DFT results

With revPBE, we obtain for the (0 0 1) surface plane of TiRuGe (P4/nmm, tetragonal) (12.1 Å film) a calculated band gap E_g of 0.00 eV.
Calculations on a neutral interstitial fluorine atom (F_i) in trigonal Se (27-atom cell) with PBE+D3(BJ) yield a maximum host-atom displacement Δr_max of 0.371 Å.
With DFT (r2SCAN), we obtain for GeSb2Te4 (R-3m, rhombohedral) an a-axis length of 4.295 Å and a c lattice constant of 39.22 Å. Experimentally, it has a = 4.252, c = 41.13 Å (21-layer polytype, powder, X-ray diffraction).
With DFT (LDA), we obtain for a two-dimensional structure of Bi2Te3 (R-3m, rhombohedral) (2 layers) an EA of 4.69 eV. Experiment gives Bi2Te3 (R-3m) an electron affinity of 5.2 eV.
With DFT-PBE, we obtain for SiGeCO6 (P2) (remark: doubtful: the cell and its end members may not have kept one structure) a mixing energy relative to Si2GeO6 and GeC2O6 in the C222 structure of -22.75 meV atom⁻¹.
With WC, we obtain for LaY5Ta2O14 (C2/m) a calculated band gap E_g of 3.55 eV.
Calculations on a two-dimensional structure of GeSb2S2Te2 with PBE+D3(BJ) (remark: doubtful) yield an EA of 4.98 eV.
Calculations on cubic CaTiO3 (Pm-3m, cubic) with DFT-PBEsol yield a G_VRH of 111.0 GPa, a modulus of elasticity (Hill average) of 278.8 GPa, an elastic stiffness coefficient c11 of 367.0 GPa, an elastic stiffness coefficient c12 of 101.7 GPa and an elastic stiffness coefficient c44 of 98.56 GPa. Experimentally, CaTiO3 (perovskite, Pnma) has a shear modulus of 104 GPa (isotropic aggregate).
Calculations on the (100) surface of HfO2 (P42/nmc) (8.9 Å film) with DFT (r2SCAN) (remark: doubtful) yield a smallest interatomic separation of 1.993 Å.
With r2SCAN+D4, we obtain for a neutral selenium monovacancy (V_Se) (site 2 of 3) in ordered In0.75Ga0.25Se0.75S0.25 (P3m1, trigonal) (32-atom cell, from the pure elements) (remark: doubtful: it includes the strain energy of another functional's geometry) a formation energy of 3.46 eV.
With DFT (r2SCAN), we obtain for the (110) surface of Ta2GaAl (Pmmm) (11.6 Å film) (remark: doubtful: it includes the strain energy of another functional's geometry) a specific surface energy of 1.77 J/m^2.
With DFT-PBE, we obtain for the (1 0 0) surface plane of BiSi2NbO8 (I-4m2, tetragonal) (6.9 Å film) an IP of 6.65 eV.